r2SCAN gives LaAg4Zn (space group F-43m) a CIE L* of 84, a CIE 1976 a* coordinate of 1, a CIELAB yellow-blue coordinate b* of 6 and a chroma (C*_ab) of 7. r2SCAN gives Sm3NiSi2 (space group Pnma) (remark: metallic, and in good metals electrons carry most of the heat) a B/G of 1.76, a longitudinal sound velocity v_L of 4.43 km/s, a transverse elastic wave velocity v_t of 2.52 km/s, an average speed of sound of 2.80 km/s, a Θ_D of 292 K and a theoretical minimum κ_L of 0.65 W m-1 K-1. r2SCAN gives La3Cu2Ge3 (space group Cmcm) a shortest Cu–Ge bond length of 2.47 Å and a shortest La–Ge bond length of 3.05 Å. r²SCAN+rVV10 predicts that CsZnScS3 (space group Cmcm) has a 5p-projected electron count per Cs site in the occupied bands of 6.0, an occupied Cs 5p band center relative to the valence band maximum of -7.75 eV, a 3d-projected electron count per Zn site in the occupied bands of 10, an occupied Zn 3d band center relative to the valence band maximum of -6.24 eV, a 3d-projected electron count per Sc site in the occupied bands of 1.6 and a 3p-projected electron count per S site in the occupied bands of 5.0. r²SCAN+rVV10 predicts that C12H9ClMnN8 (space group P-1) has a Mn-site V_zz of -2.12 ×10²¹ V/m², a Mn quadrupolar asymmetry parameter η_Q of 0.74, an unsigned quadrupole coupling constant (QCC) of Mn of 16.9 MHz, a frequency of the uppermost Mn NQR line of 4.67 MHz, a Cl-site V_zz of 35.3 ×10²¹ V/m² and a Cl quadrupolar asymmetry parameter η_Q of 0.13. r²SCAN+rVV10 predicts that Cs4La3PaS8 (space group R-3m) has an average volume per atom of 31.5 Å3/atom. HSE06 predicts that HfOS (space group P4/nmm) has a calculated bandgap energy of 1.99 eV. r²SCAN+U+rVV10 shifted to the HSE06 gap gives Cs2VBr4Cl2 (space group Fmmm) a n (E ∥ a, λ = 589 nm) of 2.69, a n_b(589 nm) of 2.31 and a c-axis refractive index at 589 nm of 2.75. r2SCAN predicts that NiGaAm3S7 (space group P63) has an unsigned quadrupole coupling constant (QCC) of Ga of 4.23 MHz and a frequency of the uppermost Ga NQR line of 2.12 MHz. Experiment gives Na3PS4 (P-421c) a band gap of 4.05 eV (powder, UV-vis diffuse reflectance). HSE06 gives β-Na3PS4 a calculated bandgap energy of 3.39 eV. r2SCAN predicts that MgMoRh6 (space group P4/mmm) has a (ρλ)_max (worst transport axis) of 10.5 ×10⁻¹⁶ Ω m². r²SCAN+rVV10 gives RaLaCuTe3 (space group Cmcm) an average Bader volume of Ra of 32.7 Å3, an average Bader volume of La of 22.8 Å3, an average Bader volume of Cu of 17.2 Å3 and an average Bader volume of Te of 44.0 Å3. r2SCAN predicts that Ir4SiP (space group P4/mmm) has a wavelength at the reflectance minimum of 500 nm and a reflectance at the local minimum of the reflection spectrum of 35 %. r2SCAN gives Ag2BiAlSe4 (space group Pmn21) a band gap E_g neglecting spin-orbit coupling (r2SCAN) of 1.09 eV. r2SCAN predicts that CuAl3As2Se2 (space group P-4m2) has an electron effective mass m_n* (density of states) of 1.1 mₑ, a CB effective density of states at 300 K of 2.9e+19 cm^-3, a CB1–CB2 separation of 0.00 eV, a hole effective mass m_h* of 1.1 mₑ, a density-of-states mass m_d* for holes of 2.5 mₑ and a N_V (300 K) of 1e+20 cm^-3. r2SCAN predicts that ZrCr6P4 (space group P-6m2) has an average volume per atom of 13.4 Å3/atom.